Calculated properties

cubic TaPt3 (Fm-3m, cubic) was studied in EAM (force field), where its incompressibility equals 197 GPa.
Within HLE17, cubic BiTlF6 (Fm-3m, cubic) (+1.2% [001] uniaxial strain) is found to have a m_e* of 0.51 m_0.
tetragonal TiTa4Fe5 (P4/mmm, tetragonal) (under biaxial strain of +2.4% in the (001) plane) was studied in mBEEF (remark: doubtful), where its net magnetization equals 0.43 μB/atom.
Within r²SCAN+D3(BJ), monoclinic C8H4N2S2 (P21/c, monoclinic) (at p = 2 GPa) is found to have a lattice parameter a of 3.639 Å, a b of 15.82 Å, a lattice parameter c of 6.623 Å, a volumetric mass density of 1.926 g/cc, a nearest-neighbor distance averaged over all atoms of 1.262 Å and a minimum distance from H to its nearest neighbors of 1.079 Å.
Within HSE06, monoclinic PbSn4O9 (C2, monoclinic) is found to have an average volume per atom of 15.7 A^3/atom.
Within r²SCAN, rhombohedral NiTiO3 (R3, rhombohedral) (remark: doubtful: two programs disagree under PBEsol) is found to have a net magnetization of 0.40 μB/atom. When NiTiO3 (R-3) is measured, the saturation moment per atom is 0.446 μB (in a saturating field, 1.5 K, pulsed-field magnetisation).
cubic Ca2RuBiO6 (Fm-3m, cubic) was studied in MACE-MPA-0 (machine-learned potential), where its formation energy from the elements equals -1.75 eV/atom.
Within r²SCAN, tetragonal Sr3V2Se7 (I4/mmm, tetragonal) (at p = 3 GPa) is found to have a computed band gap E_g of 0.00 eV.
Within r²SCAN, tetragonal CoNi (P4/nmm, tetragonal) is found to have an average volume per atom of 10.6 A^3/atom.
Within GGA-PBEsol, VFeIr2 (Pmmm) is found to have a net magnetization of 0.52 μB/atom.
Within HSE06, Ti8Ir3Cu5 (P4mm) is found to have a formation energy from the elements of -0.34 eV/atom.
Within r²SCAN, AgZnGaSe3 (Cm) (+1% uniaxial strain along [010]) is found to have an average volume per atom of 24.3 A^3/atom.